Li2TeCl6 in P-31m, neutral Cl vacancy, 27-atom cell by HSE12 (remark: doubtful) → computed widest gap near the Fermi level 1.945 eV
TlGaSe₂ in I4/mcm by DFT (PBEsol) → lattice constant a 7.946 Å, lattice constant c 6.395 Å, density 7.107 g/cm³, mean distance to the nearest neighbour 2.637 Å, mean distance from Ga to its 4 nearest neighbours 2.450 Å; vs observed: a = 8.053, c = 6.417 Å, density 6.72 g/cm³ (TlSe type, high-pressure form II, directly measured density)
Fe₅RhPt₂ in I4/mmm, substitutional nickel on the rhodium site (Ni_Rh), 1 out of 4 by DFT (PBEsol) → substitution energy -0.15 eV
MnC₄N₆ in P4₂/mnm, substitutional phosphorus on the nitrogen site (P_N) (next to 1 C), 1 out of 24 by PBEsol+DMFT (remark: not the ground state) → largest lasting moment of a d shell in the paramagnet 4.801 μB, largest instantaneous moment of a d shell 4.821 μB
BaTa₂O₆ in P3̄1m, substitutional ruthenium on the tantalum site (Ru_Ta), x_Ru = 25% by MVS → computed widest gap near the Fermi level 1.210 eV, computed gap between filled and empty levels 1.210 eV; vs observed: undoped BaTa2O6 (orthorhombic): band gap 4.1 eV
Pt5S4Se5Te in P3m1, Al substituting for Pt (site 3 of 5), 1 in 15 by rev-vdW-DF2 (remark: doubtful: it includes the strain energy of another functional's geometry) → substitution energy -1.44 eV
Ti₂CrPt₉ in P4/mmm, substitutional tungsten on the chromium site (W_Cr), 1 out of 4 by r2SCAN+rVV10 → density of states within about 0.4 eV of the Fermi level 0.584 states/eV per atom, spin polarisation near the Fermi level 35.09 %, largest spin moment on one atom 3.673 μB
Pd₄CuAl₃(110) slab in P4/mmm, 4.3-Å-thick slab by DFT (r2SCAN) → surface energy 1.43 J/m²
CoNi₂Ga₆(101̄0) slab in P3̄m1, 13.8-Å-thick slab by DFT (r2SCAN) → computed band gap 0.00 eV
V3Mo5N8 in P2/m, neutral V-on-Mo antisite (site 1 of 4), 32-atom cell by DFT (r2SCAN) → mean outward shift of the defect site's first shell of neighbours -0.035 Å, largest shift of a host atom 0.131 Å
Y2Ir3PtSi4 in P-4m2, neutral Y vacancy, 30-atom cell by v2-sregTM → density of states within about 0.4 eV of the Fermi level 0.488 states/eV per atom
TaCoNiSi₃ in R3m, substitutional aluminum on the silicon site (Al_Si) (next to 3 Co and 1 Ni), 1 out of 12 by DFT (r2SCAN) → density of states within about 0.4 eV of the Fermi level 0.186 states/eV per atom
IrNi(101̄0) slab in R3̄m, 4.6-Å-thick slab by DFT (PBEsol) → surface energy 2.91 J/m²
MgRh₂Si(001) slab in Cmcm, 10.5-Å-thick slab by hybrid DFT (HSE06) (remark: doubtful: it includes the strain energy of another functional's geometry) → surface energy 1.91 J/m²
ferrous pseudobrookite (FeTi₂O₅), (001)-oriented surface, 20.0-Å-thick slab by HISS → magnetic moment 0.50 μB per atom
Ag₃Cd in Pm3̄m by DFT (r2SCAN) → volume 18.0 Å³ per atom
Zr2Co2Sn in Cmmm, (110) surface, 11.2 Å film by DFT (PBEsol) → work function 3.69 eV
Mg₃Cd₂ZnTe₆ in P4̄m2, substitutional arsenic on the tellurium site (As_Te) (site 2 of 3), 1 out of 24 by DFT (LDA) (remark: doubtful: the moment doesn't fit the electron count, so bands are partly filled on this k-mesh) → net spin moment of the cell 0.632 μB, largest spin moment on one atom 0.224 μB
RuO₂ in P4₂/mnm by vdW-DF3-opt2 → density of states within about 0.4 eV of the Fermi level 0.689 states/eV per atom
Li₂TlAsS₄(100) slab in I4̄2m, 9.9-Å-thick slab by rev-vdW-DF2 → electron affinity 4.33 eV
Cd₃Y₃Au₂Ag in P6̄2m by HSEsol+SOC → density of states within about 0.4 eV of the Fermi level 0.521 states/eV per atom
NpCl₃(0001) slab in P6₃/m, 4.2-Å-thick slab by hybrid DFT (HSE06) → magnetic moment 1.00 μB per atom
Mg₁₂RhIn₃ in P4/mmm by PBEsol+DMFT → largest lasting moment of a d shell in the paramagnet 0.026 μB, largest instantaneous moment of a d shell 0.938 μB
FePt₄Pd in P4/mmm by MACE-MPA-0 (machine-learned potential) → bulk modulus 230 GPa